Computed values

Formula & Symmetry & System & Method & Remark & Result & observed \\
\hline
lithium oxide & Fm$\bar{3}$m, #225 & at 2.5 GPa & GW (G0W0 from PBE) & - & computed E$_g$^dir 8.155 eV & - \\
LaZn & Pm$\bar{3}$m, #221 & -1.5% biaxial strain in the (110) plane & revPBE & - & average volume per atom 26.9 Å^3/atom & unstrained LaZn (Pm-3m): volume 26.37 Å³/atom (diffraction) \\
rock-salt tantalum carbide & Fm$\bar{3}$m, #225 & at 4 GPa & DFT (r2SCAN) & - & DOS near E$_F$ (about ±0.2 eV) 0.299 states/eV per atom; average band velocity magnitude at E$_F$ 10.09 10⁵ m/s; intraband plasma frequency ω$_p$ (isotropic average) 8.501 eV; bulk resistivity × MFP, directional mean 6.952 10⁻¹⁶ Ω m² & TaC (Fm-3m) at ambient pressure: plasma energy 7.9 eV (fit to optical phase data) \\
zinc indate & Fd$\bar{3}$m, #227 & on the lattice of ZnGa2O4 & revPBE+D3(BJ) & - & computed E$_g$^dir 2.238 eV & - \\
B$_3$Sb$_2$As & Imm2, #44 & - & DFT (PBE) & - & harmonic mean of the directional hole effective masses 0.223 m_e & - \\
CdI2-type ZnH$_2$O$_2$ & - & - & GLLB-SC & - & electron effective mass m* 0.39 m_e & - \\
L11 NiCu & - & - & DFT-LDA & doubtful & DOS near E$_F$ (about ±0.2 eV) 0.805 states/eV per atom & - \\
PtCu$_2$ & P$\bar{3}$m1, #164 & - & DFT (PBEsol) & - & electrical resistivity at 300 K 2.8 μΩ-cm & - \\
BAl$_3$As$_4$ & R3m, #160 & - & DFT (PBEsol) & - & density 3.937 g/cm^3; average distance from each atom to its closest neighbor 2.313 Å; a 3.861 Å; lattice constant c 38.37 Å; average nearest-neighbor distance at the 4-coordinate B site 2.257 Å & - \\
ZrTe & P-6m2 & - & DFT (PBEsol) & without LO-TO splitting & top zone-centre optical mode 211 cm^-1 & - \\
rock-salt titanium carbide & - & - & PET-OMAD-S (machine-learned potential) & - & average volume per atom 9.9 Å^3/atom & volume 10.13 Å³/atom (diffraction) \\
PtCu2Al & Fm-3m & - & DFT (r2SCAN) & - & average volume per atom 13.1 Å^3/atom & - \\
ordered Al$_{0.25}$In$_{0.75}$N & P$\bar{4}$3m, #215 & - & vdW-DF & - & computed E$_{gap}$ 0.41 eV & - \\
AgCuPt & F$\bar{4}$3m, #216 & - & PET-OMat-S (machine-learned potential) & - & average volume per atom 17.1 Å^3/atom & - \\
rutile iridium oxide & - & at 6 GPa & PET-OMAD-S (machine-learned potential) & without LO-TO splitting & top zone-centre optical mode 808 cm^-1 & IrO2 (rutile, P42/mnm) at ambient pressure: highest zone-centre phonon 752 cm⁻¹ (Raman scattering) \\
NaAs$_3$ & R$\bar{3}$m, #166 & - & DFT (r2SCAN) & without LO-TO splitting & top zone-centre optical mode 401 cm^-1 & - \\
ScAl$_2$N$_3$ & P3m1, #156 & +1% uniaxial strain along [0001] & DFT (PBEsol) & doubtful & harmonic mean of the directional hole effective masses 1.720 m_e & - \\
Ruddlesden-Popper barium orthostannate & I4/mmm, #139 & - & WC & doubtful & harmonic mean of the directional hole effective masses 1.712 m_e & - \\
Zr2P2S & P-3m1 & - & DFT (PBEsol) & doubtful: it relaxed to a cell whose proportions differ from the given one's by over 8% & minimum optical phonon frequency ω$_{min}$ at the Γ point (imaginary modes negative) 28.57 cm^-1 & - \\
Ag$_2$CuAl & I$\bar{4}$m2, #119 & - & SevenNet-l3i5 (machine-learned potential) & - & minimum optical phonon frequency ω$_{min}$ at the Γ point (imaginary modes negative) 88.24 cm^-1 & - \\
barium hexafluorotitanate & R$\bar{3}$m, #166 & on the lattice of BaGeF6 & DFT (PBEsol) & - & incompressibility 68 GPa & - \\
hcp Zn & P63/mmc & at 5 GPa & BLYP & - & DOS near E$_F$ (about ±0.2 eV) 0.210 states/eV per atom; average band velocity magnitude at E$_F$ 13.54 10⁵ m/s; intraband plasma frequency ω$_p$ (isotropic average) 8.906 eV; intraband plasma frequency ω$_p$ (E ∥ ab) 8.587 eV; Drude plasma energy ħω_p along the c axis 9.511 eV; bulk resistivity × MFP, directional mean 9.691 10⁻¹⁶ Ω m² & Zn (P63/mmc) at ambient pressure: plasma energy 10.01 eV, plasma energy 10 eV \\
MoGe & P$\bar{6}$m2, #187 & - & DFT-LDA & - & average volume per atom 15.2 Å^3/atom & - \\
rock-salt CaS & Fm-3m & - & DFT (PBEsol) & - & average volume per atom 22.4 Å^3/atom & volume 23.03 Å³/atom (diffraction) \\